r2SCAN + spin-orbit coupling predicts that LiY2TaO6 (R3) has a band gap E<sub>g</sub> including spin-orbit coupling (r2SCAN) of 4.95 eV.
r2SCAN + spin-orbit coupling gives CsRbInCl<sub>3</sub> (No. 12) a band gap E<sub>g</sub> including spin-orbit coupling (r2SCAN) of 1.66 eV.
r2SCAN + spin-orbit coupling predicts that InTe (P-6m2) has a band gap E<sub>g</sub> including spin-orbit coupling (r2SCAN) of 0.69 eV. Experimentally, InTe (tetragonal TlSe-type, I4/mcm) has a band gap of 0.4 eV (77 K, scanning tunnelling spectroscopy).
r2SCAN + spin-orbit coupling predicts that cubic potassium hexahydridosilicate (No. 225) has a band gap E<sub>g</sub> including spin-orbit coupling (r2SCAN) of 2.53 eV.